Computed values

Q: What does PBEsol give for Ti2HfCN2(0 1 0) surface (Imm2) (slab thickness = 8.7 Å)?
A: The average nearest-neighbor distance ⟨dNN⟩ is 2.077 angstrom, the vertical distance between the film's topmost and bottommost nuclei is 6.611 angstrom and the separation of the closest pair of atoms is 1.987 angstrom.

When Li2SO4 (P21/c) is measured, a = 8.474 Å (diffraction, on the paper's own axes) and the density is 2221 kg/m³.
Q: What does r2SCAN give for beta-Li2SO4 (P21/c)?
A: The lattice constant a is 8.442 angstrom, the b lattice parameter is 4.945 angstrom, the unit cell dimension c is 8.213 angstrom, the D_calc is 2.236 g/cc, the average nearest-neighbor distance ⟨dNN⟩ is 1.604 angstrom and the lattice angle β of the conventional cell is 107.7 degrees.

Q: What does LDA give for a neutral missing Cu atom (site 2 of 4) in AuCu2I3 (P3m1) (36-atom simulation cell) (remark: doubtful)?
A: The net spin magnetization integrated over the cell is 0.427 μB and the highest spin magnetic moment among all atomic sites is 0.046 μB.

Q: What does PBE give for Al2PBi (R3m)?
A: The mean density of states in a window of roughly ±0.4 eV centred on EF is 0.091 states/eV per atom.

Q: What does revTPSS give for KSnAs (P63mc) (remark: doubtful: it includes the strain energy of another functional's geometry)?
A: The heat of formation is -0.43 eV atom⁻¹.

Task: estimate the LDA result for YSc2AlN4 (R3m).
Answer: second-order elastic constant C44 141.6 GPa

Q: What does rVV10 give for a free-standing 2D crystal of MnCrAl2O4Cl4 (Fmm2) (thickness of 2 layers)?
A: The cleavage energy is 0.30 J/m^2.

Task: estimate the SevenNet-0 (machine-learned potential) result for WMoSi4(1 1 0) surface (Imma) (slab thickness = 3.9 Å).
Answer: γ_surf 1.88 J/m^2

Q: What does LDA give for a free-standing 2D crystal of InGaSe2 (P63mc) (thickness of 2 layers) (remark: doubtful)?
A: The CBM depth below vacuum is 4.84 eV.

Task: estimate the PBEsol result for a neutral missing Sr atom in Sr2TiO4 (distrontium titanate) (Immm) (in-plane strain: -0.75% biaxial, plane: (100), cell size: 35 atoms, μi = μi(pure element)).
Answer: energy of formation 8.43 eV

Task: estimate the rev-vdW-DF2 result for a sheet of β-V2O5 (P21/m) (1 layer) (remark: doubtful).
Answer: orientationally averaged effective hole mass (harmonic average) 4.401 m_0

Q: What does revPBE give for the (0001) surface of NbC (columbium carbide) (P63/mmc) (slab thickness = 8.9 Å)?
A: The mean density of states in a window of roughly ±0.2 eV centred on EF is 0.415 states/eV per atom.